Computed values

compound & symmetry & method & result & expt. \\
\hline
W2CuP3 & C2/m & r²SCAN & resistivity × MFP, worst axis 29.3 ×10⁻¹⁶ Ω m² & - \\
AgInS2 & R-3m & r²SCAN & atomic volume 24 Å3/atom & AgInS2 (Pna21): volume 24.22 Å³/atom (diffraction) \\